Simulation summary

Crystal	Space group	System	expt.	Theory	Result
Pb2CdSeTe2	I4/mmm	-	-	HSE06 hybrid DFT	calculated minimum direct band gap 1.415 eV
CH₃F	#14	-	-	HSE12s	calculated minimum direct band gap 9.422 eV
Pb₃Te₂Br₂	#12	-	-	HSE06 hybrid DFT	calculated minimum direct band gap 1.622 eV; median optical transition energy 3.542 eV
C₁₆H₆F₄N₂O₂	#14	under an applied pressure of 2 GPa	-	DFT-LDA	calculated minimum direct band gap 0.928 eV
monoclinic CaGe₂O₅	-	+2.4% biaxial (100) strain at constant perpendicular cell length	-	r²SCAN+rVV10	calculated minimum direct band gap 2.825 eV
β-gallium(II) sulfide	-	[112̄0], [11̄00] shear strain component = +4.5%	unstrained GaS (P63/mmc): smallest direct gap = 2.83 eV (single crystal, 298 K, E0 reflection peak at zone centre, possibly excitonic, same for both polarizations)	HSE06+D3	calculated minimum direct band gap 2.783 eV; harmonic mean of the directional hole effective masses 0.543 m₀; energy relative to the unstrained structure 6.180 meV/atom; shear stress 2.006 GPa
B-type yttria	-	-	Y2O3 (bixbyite, Ia-3): band gap = 5.5 eV	WC	calculated minimum direct band gap 4.148 eV
Ga₆BAs₇	#160	-	-	r2SCAN meta-GGA	calculated minimum direct band gap 0.167 eV
WTe2	P-6m2	-	-	HSE06 hybrid DFT	calculated minimum direct band gap 1.448 eV
Ga4TaNb3O16	C2	-	-	GW (G0W0@r²SCAN)	calculated minimum direct band gap 5.054 eV
gamma-MgH2	Pbcn	-0.8% uniaxial strain along [010]	-	PBE0	calculated minimum direct band gap 5.543 eV
bcc argon	#229	-	Ar (fcc, Fm-3m): band gap = 14.19 eV	DD-r²SCANH	calculated minimum direct band gap 14.46 eV
ZrP₂O₆H₂	#164	-	-	r²SCANh	calculated minimum direct band gap 5.908 eV
Zn₂HgMgTe₄	#38	(010)-plane biaxial strain: -1%	-	vdW-DF2	calculated minimum direct band gap 0.594 eV
Cu2SiSe3	P21/c	+1.5% biaxial strain in the (001) plane	-	DFT (PBEsol)	calculated minimum direct band gap 0.830 eV
wolframite-type indium tantalate	-	(001)-plane biaxial strain: +0.5%	-	HSE06 hybrid DFT	calculated minimum direct band gap 5.476 eV; energy relative to the unstrained structure 0.458 meV/atom; direction-averaged in-plane stress σip (positive for tension) 1.485 GPa